Simulation summary

When Cd₆SSe₄Te (space group No. 156) is calculated with LDA, the average DOS within approximately ±0.4 eV of the Fermi level is 0.249 states/eV per atom.
When WSb2 (space group I4/mcm) is calculated with r²SCAN, the V/N is 21.0 Å3/atom.
We ran r²SCAN on Ir₃CuAl₆ (space group No. 156) (-1% equibiaxial strain in (0001)) and found that its V/N is 15.2 Å3/atom.
Measurements on NiGe (Pnma) find a volume of 13.40 Å³/atom (diffraction). We ran PET-OMat-S (machine-learned potential) on NiGe (space group No. 194) and found that its V/N is 14.1 Å3/atom.
We ran PBEsol on CrVTiN3 (space group P3m1) (remark: not the ground state) and found that its average DOS within approximately ±0.2 eV of the Fermi level is 0.571 states/eV per atom, its electron spin polarization in an energy window around E_F is 4.99 %, its Hill-averaged shear modulus G_H is 178.3 GPa, its Young's modulus (Voigt–Reuss–Hill average) is 445.6 GPa, its elastic stiffness constant C11 is 546.1 GPa and its elastic stiffness constant C12 is 179.3 GPa.
We ran HSE06 on Bi2O2S (space group Pnnm) (+1% biaxial strain in the (100) plane) and found that its largest O–ligand distance in the first coordination shell is 2.425 Å.
We ran r²SCAN on Y₃P₂Bi (space group No. 164) (external pressure of 1 GPa) and found that its average DOS within approximately ±0.4 eV of the Fermi level is 0.208 states/eV per atom.
When Fe₃Cu₂Co₂ (space group No. 12) is calculated with r²SCAN, the average DOS within approximately ±0.2 eV of the Fermi level is 0.661 states/eV per atom, the electron spin polarization in an energy window around E_F is -65.00 % and the largest on-site spin moment is 2.954 Bohr magnetons.
When PbSnS₂ (space group No. 38) (in the PbSnSe₂ lattice) is calculated with r2SCAN+rVV10, the theoretical minimum direct band gap is 1.302 eV.
When Li₂InAsI₆ (space group No. 148) is calculated with MACE-MPA-0 (machine-learned potential), the Hill-averaged shear modulus G_H is 6.66 GPa, the Young's modulus (Voigt–Reuss–Hill average) is 16.71 GPa, the elastic stiffness constant C11 is 26.13 GPa, the elastic stiffness constant C12 is 7.99 GPa, the elastic stiffness constant C13 is 5.94 GPa and the elastic stiffness constant C33 is 14.71 GPa.
When CoPd₂Ni₉ (space group No. 139) (I4/mmm atomic arrangement with 56% mixed pairs) is calculated with MACE-MPA-0 (machine-learned potential), the ΔE_f is 0.03 eV atom⁻¹.
When SrCaLa₂Ag₂Te₆ (space group No. 6) is calculated with HSE06, the ΔE_f is -1.45 eV atom⁻¹.